- γ-GaSe [R3m, No. 160]: PET-MAD-S 1.6+D3(BJ) (machine-learned potential) V/N 24.4 A^3/atom; vs experimental value: GaSe (P63/mmc): volume 24.13 Å³/atom (diffraction)
- Zr2Zn2GaAl [P-6m2]: HSEsol V/N 16.9 A^3/atom
- orthorhombic perovskite InYO3, ε_biax = -1.5% in the (001) plane: GGA-PBEsol V/N 12.6 A^3/atom; vs experimental value: unstrained InYO3 (P63cm): volume 13.86 Å³/atom (diffraction)
- copper cadmium lead telluride (Cu2CdPbTe4) [I-42m, No. 121]: GGA-PBEsol V/N 30.3 A^3/atom
- Zr3PtAl3Si2 [P-62m]: r2SCAN meta-GGA V/N 17.0 A^3/atom
- rock-salt VC [Fm-3m]: HSE06 hybrid DFT V/N 8.7 A^3/atom; vs experimental value: volume 9.14 Å³/atom (diffraction)
- La-Ir-Ni compound LaIrNi [Imma, No. 74]: r2SCAN+rVV10 V/N 17.4 A^3/atom
- MoPt2-type Pt2V [Immm, No. 71]: r2SCAN meta-GGA V/N 14.4 A^3/atom; vs experimental value: volume 14.39 Å³/atom (diffraction)
- HfZrCSb [P-6m2]: PET-OMat-S (machine-learned potential) V/N 17.8 A^3/atom
- copper indium zirconium selenide (CuInZrSe3) [P2_1/m, No. 11]: r2SCAN+rVV10 V/N 23.8 A^3/atom
- MgZn5SSe5 [Cm]: N12 V/N 21.7 A^3/atom
- Sr6InGa2Si3 [C2]: GGA-PBEsol V/N 29.3 A^3/atom